formula	space group	system	measured	theory	remark	result
C3 Hf2 Ti1(101̄0) slab	P3̄m1, no. 164	8.3 Å slab	-	DFT-PBEsol	-	WF 3.70 eV
ordered InP₀.₅As₀.₅	P4̄m2, no. 115	neutral In-site vacancy, 32-atom simulation cell, with respect to the elemental phases	-	PBE+D3(BJ)	doubtful: it includes the strain energy of another functional's geometry	E_form 3.11 eV
Cd1 Hg1 S3 Zn1	P3m1, no. 156	neutral S-site vacancy (next to 3 Cd and 1 Hg), 24-atom supercell, +2% in-plane biaxial strain, (0001)-oriented in the ordered crystal's frame, pure-element reservoirs	-	PET-OMat-S (machine-learned potential)	-	E_form 1.69 eV
WMoO6	P4cc	-	-	DFT-r2SCAN	doubtful	CBM effective mass 0.29 mₑ
ordered Zn₀.₂₅Cd₀.₇₅O	P4̄3m, no. 215	-	-	revPBE	-	energy relative to the composition-weighted average of ZnO and CdO in their F4̄3m forms 13.70 meV/atom
1T-SnSe₂	P3̄m1, no. 164	2D form, 2-layer stack	-	DFT-r2SCAN	-	valence band maximum below the vacuum level 6.26 eV
Cs2AgBiF6	Fm-3m	neutral Cs vacancy, 30-atom cell	-	DFT-r2SCAN	-	mean outward relaxation of the nearest neighbours around the defect 0.105 angstrom; maximum atomic displacement in the host lattice 0.164 angstrom
ordered Mg₀.₅Zn₀.₅SiO₃	R3, no. 146	-	-	MACE-MPA-0 (machine-learned potential)	-	E_f -2.47 eV/atom
Cu2 Ti1 W1	P4mm, no. 99	-	-	EAM (force field)	doubtful: it relaxed to a cell whose proportions differ from the given one's by over 8%	volume per atom 14.5 Å³ per atom
ordered Mg₀.₅Zn₀.₅O	P4̄m2, no. 115	neutral Mg-site vacancy, 32-atom simulation cell, with respect to the elemental phases	-	MACE-MPA-0 (machine-learned potential)	-	E_form 6.81 eV
B2 Co1 Ni3	Fmm2, no. 42	Cu at the Ni position (next to 4 B, 3 Co and 8 Ni), 8.33% Cu substitution	-	DFT-PBEsol	doubtful	net spin magnetic moment per cell 0.921 μ_B
Mo1 Nb1 W2(010) slab	Cmm2, no. 35	6.7 Å slab	-	DFT-PBEsol	-	surface energy γ 3.29 J m⁻²
B2 Co1 Mn1(100) slab	Pmn2₁, no. 31	6.0 Å slab	-	DFT-PBE	-	average DOS within approximately ±0.2 eV of the Fermi level 0.504 states/eV per atom; spin polarisation of the electronic states near the Fermi level -52.04 %; largest local spin magnetic moment μ_spin 2.675 μ_B
WCrSi4	C2/m	(100) surface, 3.8 Å film	-	DFT-PBE	doubtful	WF 4.41 eV
Au1 I3 Rb1	C2/m, no. 12	-	volume 40.85 Å³/atom (295 K, diffraction)	PET-OMat-S+D3(BJ) (machine-learned potential)	-	volume per atom 39.7 Å³ per atom
C2 Si1 Ta1	P6₃mc, no. 186	-	-	DFT-PBE	-	unit-cell parameter a 3.224 angstrom; unit-cell edge length c 11.06 angstrom